Simulation summary

[GGA-PBEsol] TiRuCN (P63mc): formation energy = -0.33 eV/atom
[SevenNet-0 (machine-learned potential)] In2Ag (I4/mmm), at 1 GPa: V/N = 22.7 Å³/atom; vs measured: In2Ag (I4/mcm) at ambient pressure: volume 22.17 Å³/atom (diffraction)
[GGA-PBEsol] BiPb2ScS6 (Fm-3m): N(E) within ~0.2 eV of E_F = 0.608 states/eV per atom
[GGA-PBEsol] Nb2Ta3Hf2C7 (I4mm), -2% biaxial strain in the (001) plane: N(E) within ~0.4 eV of E_F = 0.280 states/eV per atom, total energy per atom referenced to zero strain = 23.80 meV/atom, direction-averaged in-plane stress σ_ip (positive for tension) = -17.66 GPa
[MACE-MPA-0 (machine-learned potential)] GeSi11 (Pmm2), +2% uniaxial strain along [010]: V/N = 20.9 Å³/atom
[GGA-PBE] VTaLi2N4 (C2/m): V/N = 9.8 Å³/atom
[DFT-LDA] MnV2O6 (C2/m), on the lattice of CoV2O6: computed electronic band gap = 0.00 eV; vs measured: unstrained MnV2O6 (C2/m): band gap 1.31 eV (powder, diffuse reflectance)
[GGA-PBE] WSe3 (P6/mmm): V/N = 32.9 Å³/atom